When NiGe<sub>2</sub> (space group No. 64) (+1% biaxial strain in the (001) plane) is calculated with DFT (r2SCAN), the a is 10.94 angstrom, the lattice parameter b is 5.793 angstrom, the unit-cell edge length c is 5.687 angstrom, the ρ is 7.516 g/cc, the mean nearest-neighbour distance is 2.491 angstrom and the shortest Ge nearest-neighbour distance is 2.491 angstrom. When NiGe2 (Cmce) is measured, a = 10.83, b = 5.763, c = 5.762 Å (on the paper's own axes).

We ran DFT (r2SCAN) on CsYHgSe3 (space group Cmcm) (-1% biaxial strain in the (001) plane) and found that its a is 4.230 angstrom, its lattice parameter b is 15.99 angstrom, its unit-cell edge length c is 11.15 angstrom, its ρ is 5.805 g/cc, its mean nearest-neighbour distance is 2.845 angstrom and its shortest Hg nearest-neighbour distance is 2.602 angstrom. Measurements on CsYHgSe3 (Cmcm) find a = 4.223, b = 15.839, c = 10.997 Å (153 K, diffraction, on the paper's own axes). Measurements on unstrained CsYHgSe3 (orthorhombic, Cmcm) find a density of 5.954 g/cm³ (calculated from X-ray cell).

We ran PBE+U on CdCr<sub>2</sub>Al<sub>2</sub>O<sub>7</sub> (space group No. 15) and found that its a is 13.05 angstrom, its lattice parameter b is 9.849 angstrom, its unit-cell edge length c is 5.262 angstrom and its conventional-cell β is 109.5 degrees.

We ran DFT (r2SCAN) on Pt<sub>2</sub>HgTe<sub>3</sub> (space group No. 164) (-3% biaxial strain in the (0001) plane) and found that its a is 7.718 angstrom, its unit-cell edge length c is 5.747 angstrom, its ρ is 10.91 g/cc, its mean nearest-neighbour distance is 2.666 angstrom, its shortest Pt nearest-neighbour distance is 2.617 angstrom and its longest Pt bond length in the first coordination shell is 2.874 angstrom.

We ran DFT (PBEsol) on MgZnO2 (space group P3m1) (P3m1 order with 50% unlike pairs) and found that its a is 3.267 angstrom, its unit-cell edge length c is 15.39 angstrom, its ρ is 4.260 g/cc and its mean nearest-neighbour distance is 1.973 angstrom.

When W is calculated with DFT (PBEsol), the a is 3.153 angstrom, the ρ is 19.47 g/cc and the mean nearest-neighbour distance is 2.731 angstrom. In experiments on it, a = 3.158 Å (bcc, 298 K) and the density is 19.3 g/cm³ (bulk).

When MgCl<sub>2</sub> (space group No. 136) (+2% biaxial strain in the (001) plane) is calculated with DFT (PBE), the a is 6.134 angstrom, the unit-cell edge length c is 3.680 angstrom, the ρ is 2.284 g/cc, the mean nearest-neighbour distance is 2.490 angstrom, the shortest Cl nearest-neighbour distance is 2.490 angstrom and the longest Cl bond length in the first coordination shell is 2.660 angstrom. Experimentally, unstrained MgCl2 (rhombohedral, R-3m) has a density of 2.32 g/cm³.

We ran r2SCAN+D3(BJ) on Mo<sub>2</sub>SSe<sub>2</sub>Te (space group No. 6) and found that its a is 5.746 angstrom, its lattice parameter b is 3.324 angstrom, its unit-cell edge length c is 13.19 angstrom, its ρ is 6.717 g/cc, its mean nearest-neighbour distance is 2.519 angstrom and its conventional-cell β is 90.01 degrees.